DFT results

In experiments on SrBi2O6 (P-31m) at ambient pressure, a = 5.541, c = 5.34 Å (diffraction).
Q: What does DFT (r2SCAN) give for SrBi2O6 (P-31m) (6 GPa)?
A: The lattice parameter a is 5.522 angstrom, the length of lattice vector c is 5.092 angstrom, the crystal density is 7.428 g/cm³, the average nearest-neighbor distance is 2.136 angstrom, the shortest center-to-vertex distance in the O coordination polyhedron is 2.093 angstrom and the maximum distance from O to its first-shell neighbors is 2.093 angstrom.

Task: estimate the DFT (r2SCAN) result for HfZr3Ta4N4 (I4mm).
Answer: lattice parameter a 4.712 angstrom, length of lattice vector c 15.54 angstrom, crystal density 11.86 g/cm³ and average nearest-neighbor distance 2.147 angstrom

When Sr2CuO4 (I4/mmm) is measured, a = 3.795, c = 12.507 Å (oxygen content 4-δ).
Q: What does DFT (r2SCAN) give for Sr2CuO4 (I4/mmm)?
A: The lattice parameter a is 3.851 angstrom, the length of lattice vector c is 12.25 angstrom, the crystal density is 5.535 g/cm³, the average nearest-neighbor distance is 2.080 angstrom, the shortest center-to-vertex distance in the O coordination polyhedron is 1.911 angstrom and the maximum distance from O to its first-shell neighbors is 1.926 angstrom.

Measurements on FePt (P4/mmm) at ambient pressure find a = 2.724, c = 3.72 Å (diffraction). Measurements on FePt (tetraferroplatinum, tetragonal, P4/mmm) at ambient pressure find a density of 15.16 g/cm³.
Q: What does DFT (r2SCAN) give for L10 iron platinum (6 GPa)?
A: The lattice parameter a is 2.707 angstrom, the length of lattice vector c is 3.701 angstrom, the crystal density is 15.36 g/cm³, the average nearest-neighbor distance is 2.662 angstrom, the shortest center-to-vertex distance in the Fe coordination polyhedron is 2.662 angstrom and the maximum distance from Fe to its first-shell neighbors is 2.707 angstrom.

Experiment gives AlIr (Pm-3m) a = 2.988 Å (polycrystal, X-ray diffraction) and a density of 13.709 g/cm³ (X-ray).
Task: estimate the DFT (PBEsol) result for CsCl-type AlIr.
Answer: lattice parameter a 2.991 angstrom, crystal density 13.61 g/cm³, average nearest-neighbor distance 2.590 angstrom and mean Al–neighbor distance (8 nearest neighbors) 2.590 angstrom

Q: What does hybrid DFT (HSE06) give for Bi4Se3O4 (Amm2) (-2.4% equibiaxial strain in (010))?
A: The lattice parameter a is 8.143 angstrom, the lattice parameter b is 3.978 angstrom, the length of lattice vector c is 12.99 angstrom, the crystal density is 8.974 g/cm³, the average nearest-neighbor distance is 2.387 angstrom and the shortest center-to-vertex distance in the O coordination polyhedron is 2.251 angstrom.

Task: estimate the DFT (r2SCAN) result for W3Mo5 (Fmmm).
Answer: lattice parameter a 6.315 angstrom, lattice parameter b 8.932 angstrom, length of lattice vector c 8.934 angstrom, crystal density 13.59 g/cm³ and average nearest-neighbor distance 2.735 angstrom

Task: estimate the DFT (r2SCAN) result for Nb6IrNi (Pm-3).
Answer: lattice parameter a 5.111 angstrom, crystal density 10.05 g/cm³ and average nearest-neighbor distance 2.629 angstrom